Hf6CN2 [P-31m, #162], (10-10) biaxial strain, ε∥ = -1.5%, ε⊥ = 0; DFT-HSE06; calculated band-gap energy: 0.0 eV
C6H7NO3 [P2_1/m, #11], 1.5 GPa; HSE06+D3(BJ); calculated band-gap energy: 4.1 eV
Rb2NbO3F [I4mm]; DFT-HSE06; calculated band-gap energy: 3.0 eV
CH4N2Se [Pmc2_1, #26], strained +1.8% in shear between [100] and [001]; HISS; calculated band-gap energy: 4.5 eV
FeCuSi [Cmcm, #63]; HSEsol; calculated band-gap energy: 0.0 eV
Hg3ZnSe4 [Amm2, #38]; DFT-HSE06; calculated band-gap energy: 0.3 eV
C4H5NO3 [P2_12_12_1, #19], 1 GPa; GW (G₀W₀@r2SCAN); calculated band-gap energy: 7.4 eV
CdBeZn2S4 [I-42m, #121]; DFT-PBEsol; calculated band-gap energy: 2.3 eV
SbAl3N4 [Cm]; DFT-HSE06; calculated band-gap energy: 2.2 eV
NiAs-type IrSb; DFT-HSE06; calculated band-gap energy: 0.0 eV
NaAlSiS4 [I-4, #82]; DD-RSH-CAM; calculated band-gap energy: 6.0 eV
Al2B4N3As3 [Amm2, #38]; TASK; calculated band-gap energy: 1.1 eV
BaTa2Se2S4 [Cm, #8], 0.5 GPa; GW (G₀W₀@PBEsol); calculated band-gap energy: 1.9 eV
Br [I4/mmm, #139]; DFT-HSE06; calculated band-gap energy: 0.0 eV
BaMg2AgSi [I4mm, #107], under biaxial strain of +3% in the (001) plane; mBEEF; calculated band-gap energy: 0.0 eV
Pb3CdS2Se2 [R3m, #160]; HSE12s; calculated band-gap energy: 1.0 eV
C32H34N2O2Te2 [P-1, #2]; r2SCAN+D3(BJ); calculated band-gap energy: 0.6 eV
orthorhombic BaCu2Se2, (001) biaxial strain, ε∥ = +2.4%, ε⊥ = 0; DFT-HSE06; calculated band-gap energy: 1.6 eV [observed: unstrained BaCu2Se2 (Pnma): band gap 1.63 eV (diffuse reflectance)]
Ca2IrAlO6 [C2/m, #12]; DFT (LDA); calculated band-gap energy: 0.0 eV
PbZn5Se2Te4 [P3m1]; DFT-HSE06; calculated band-gap energy: 0.8 eV
CsPbBr3 [P4/mbm, #127], under biaxial strain of +2.4% in the (001) plane; SCAN; calculated band-gap energy: 2.2 eV
Sn2Ge3Se2Te3 [R-3m, #166]; vdW-DF2; calculated band-gap energy: 0.0 eV
Ni8Ga [I4/mmm]; DFT-HSE06 (remark: doubtful: the cell isn't fully relaxed); calculated band-gap energy: 0.0 eV
Si24H56BiI9N4 [P-1, #2]; DD-RSH-CAM; calculated band-gap energy: 4.1 eV